Benchmark for C2H8N2 (P21/c)

Volume. Calculations give 6.945 Å³/atom with rVV10, 6.86 Å³/atom with r2SCAN+D4, 6.86 Å³/atom with r2SCAN+rVV10, 6.778 Å³/atom with r2SCAN+D3(BJ), 6.534 Å³/atom with PET-OMAD-S+D3(BJ) (machine-learned potential) and 7.033 Å³/atom with HSE06+D3. In the lab it is 7.04 Å³/atom (296 K, diffraction), 6.74 Å³/atom (296 K, diffraction) and 7.19 Å³/atom (296 K, diffraction).